Calculated properties

Compound & Space group & System & Theory & Remark & Result & expt. \\
\hline
Cd$_6$SeTe$_5$ & Pmm2 & - & r²SCAN+rVV10 & - & calculated direct gap E$_g$,dir 1.016 eV & - \\
Na$_2$AuCoO$_4$ (sodium gold cobalt oxide) & Cm & -0.75% isotropic strain within the (100) plane & DFT-HSE06 & - & highest Γ-point phonon frequency of the simulation cell 699.0 cm^-1; largest local magnetic moment (spin contribution) 1.737 μB; E$_{strain}$ 0.508 meV/atom; half-trace of the in-plane stress tensor (compression negative) -0.768 GPa & - \\
černýite (copper cadmium tin sulfide) & - & - & DFT-r2SCAN & - & formation enthalpy -0.55 eV/atom & - \\
delafossite CuGaO2 & R-3m & at 10 GPa & DFT-r2SCAN & - & lowest ω$_{opt}$(Γ) (< 0 if imaginary) 130.5 cm^-1; mean electronic dielectric constant ε$_∞$ 5.579; n$_{avg}$ (long-wavelength limit, mean over directions) 2.362; refractive index difference n$_e$ − n$_o$ -0.344 & - \\
Zr5Mo & C2/m & -1.2% biaxial strain in the (001) plane & PET-OMat-S (machine-learned potential) & - & cell volume per atom 21.6 Å^3/atom & - \\
WPt2Cu & P4/mmm & - & HISS+SOC & - & lowest ω$_{opt}$(Γ) (< 0 if imaginary) 105.4 cm^-1 & - \\
HfTi2O6 & P-31m & - & DFT-r2SCAN & - & cell volume per atom 11.0 Å^3/atom & - \\
K$_2$ZnSnBi$_2$ intermetallic & P3m1 & - & DFT-r2SCAN & - & cell volume per atom 38.3 Å^3/atom & - \\
ordered GeS0.2Se0.2Te0.6 & Cm & - & DFT-r2SCAN & - & lowest ω$_{opt}$(Γ) (< 0 if imaginary) 38.89 cm^-1 & - \\
Al$_2$CTe & I-42d & - & DFT-PBEsol & doubtful & mean electronic dielectric constant ε$_∞$ 9.606; n$_{avg}$ (long-wavelength limit, mean over directions) 3.099 & - \\
Al$_2$CS & I-42d & - & PET-OMAD-S (machine-learned potential) & - & bulk modulus 113 GPa & - \\
Cu$_2$SiS$_3$ & Imm2 & - & MACE-MPA-0 (machine-learned potential) & without LO-TO splitting & highest Γ-point phonon frequency 512 cm^-1 & - \\
Sc$_2$SbTe & P4/mmm & - & DFT-r2SCAN & - & density of states within about 0.2 eV of the Fermi energy 0.501 states/eV per atom; Fermi-surface average of v$_F$ 5.341 10⁵ m/s; modulus of rigidity (Hill average) 41.31 GPa; VRH-averaged elastic modulus E 103.4 GPa; elastic stiffness constant C$_{11}$ 119.2 GPa; elastic stiffness constant C$_{12}$ 65.53 GPa & - \\
NbIr$_3$ intermetallic & Pm-3m & - & HISS & - & cell volume per atom 14.5 Å^3/atom & volume = 14.75 Å³/atom (diffraction) \\
K$_2$Cd$_2$SSe$_2$ & C2/m & - & DFT-r2SCAN & - & lowest ω$_{opt}$(Γ) (< 0 if imaginary) 32.10 cm^-1; mean electronic dielectric constant ε$_∞$ 4.646; n$_{avg}$ (long-wavelength limit, mean over directions) 2.155 & - \\
10H-zinc sulfide & P6$_3$mc & -0.8% isotropic strain within the (0001) plane & DFT-PBEsol & without LO-TO splitting & highest Γ-point phonon frequency 343 cm^-1 & unstrained ZnS (F-43m): highest zone-centre phonon = 277 cm⁻¹ (Raman scattering at room temperature) \\
cadmium oxide & Fm-3m & - & DFT (LDA) & - & density of states within about 0.4 eV of the Fermi energy 0.279 states/eV per atom; highest Γ-point phonon frequency of the simulation cell 432.4 cm^-1 & - \\
SrPbSe2 & R-3m & - & PET-OMat-S (machine-learned potential) & - & lowest ω$_{opt}$(Γ) (< 0 if imaginary) 50.73 cm^-1 & - \\
FrK3Cl4 & Cmmm & - & HISS+SOC & - & bulk modulus 16 GPa & - \\
Sc6Si2TeSe3 & C2 & - & DFT-r2SCAN & - & formation enthalpy -1.46 eV/atom & - \\
Hf$_2$Se$_4$I$_3$Br & P1 & - & MACE-MPA-0+D3(BJ) (machine-learned potential) & - & formation enthalpy -1.12 eV/atom & - \\
MgCd4Se2Te3 & R3m & at 2 GPa & DFT-HSE06 & without LO-TO splitting & highest Γ-point phonon frequency 290 cm^-1 & - \\
chlorogermane & Cmc2$_1$ & P = 4.5 GPa & HSE06+D3 & - & calculated direct gap E$_g$,dir 6.030 eV & - \\
CdPdNiIn intermetallic & F-43m & with the lattice vectors of MgPdNiIn & DFT-r2SCAN & - & density of states within about 0.2 eV of the Fermi energy 0.432 states/eV per atom; Fermi-surface average of v$_F$ 8.292 10⁵ m/s; largest local magnetic moment (spin contribution) 0.000 μB; unscreened plasma energy averaged over polarisation directions 7.313 eV; direction-averaged resistivity scaling figure of merit (ρ$_{0λ}$) 8.056 10⁻¹⁶ Ω m² & - \\